LAK predicts that MgTi4InC2 (space group P-6m2) has a mean density of states in a window of roughly ±0.4 eV centred on E_F of 0.514 states/eV per atom.

GGA-PBEsol predicts that YAlO3 (space group Imma) has an average volume per atom of 10 A^3/atom. When YAlO3 (P63/mmc) is measured, the volume is 12.34 Å³/atom (diffraction).

DFT-LDA predicts that a film, in (110) orientation, of InMnI3 (slab thickness of about 8 Å, indexed in the ordered cell, I atoms nearest the surface replaced with Cl) has an ionisation energy of 5.8 eV.

PET-OMAD-S (machine-learned potential) predicts that orthorhombic HfZr2(001) (space group Cmcm) (film thickness 7.6 Å) has an E_surf of 1.7 J m⁻².